Calculated properties

Q: What does PBE give for cubic PbHfO3 (Pm-3m) (started as Pmmm)?
A: The average volume per atom is 14.5 A^3/atom.
In experiments on PbHfO3 (Pbam), the volume is 14.10 Å³/atom (100 K, diffraction).

Task: estimate the r²SCAN result for Li2MnF6 (P4_2/mnm, #136).
Answer: largest on-site spin moment 2.768 Bohr magnetons

Q: What does PBE give for PrMn3C2 (P6/mmm, #191) (lattice parameters set to PrRu3C2 values)?
A: The avg. NN distance r_NN is 2.271 Å and the ⟨d⟩ from the Mn site to its 4 NNs is 2.149 Å.

Task: estimate the SevenNet-0 (machine-learned potential) result for Sn2Zn3As2O2 (I4/mmm, #139).
Answer: ΔE_f -0.51 eV atom⁻¹

Task: estimate the PBE result for half-Heusler MnPtSb.
Answer: DOS near E_F (about ±0.2 eV) 0.304 states/eV per atom, average v_F 7.070 10⁵ m/s, spin polarization ratio near the Fermi energy 65.65 %, largest on-site spin moment 3.875 Bohr magnetons, ħω_p (directional average) 4.660 eV and product of resistivity and electron mean free path, averaged over directions 17.51 10⁻¹⁶ Ω m²
Experimentally, it has an ordered moment of 4.02 μB (for Mn, the spin part alone, by x-ray magnetic circular dichroism).

Task: estimate the SevenNet-0 (machine-learned potential) result for thortveitite-type Mn2V2O7 (ε_[100] = +3%, uniaxial).
Answer: average volume per atom 13.6 A^3/atom
Experiment gives unstrained Mn2V2O7 (C2/m) a volume of 12.85 Å³/atom (diffraction).

Task: estimate the MEAM (force field) result for AlN (F-43m) (remark: without LO-TO splitting).
Answer: highest phonon wavenumber at q = 0 (without LO–TO splitting) 805 cm-1
Experimentally, AlN (F-43m) has a highest zone-centre phonon of 646 cm⁻¹ (film, infrared spectroscopic ellipsometry).

Q: What does PBEsol give for Pd3Au3Sn2 (R-3m, #166)?
A: The density is 13.89 g/cm³, the avg. NN distance r_NN is 2.736 Å, the a-axis length is 4.528 Å, the unit cell dimension c is 23.18 Å and the mean radius of the first coordination shell around the palladium site is 2.830 Å.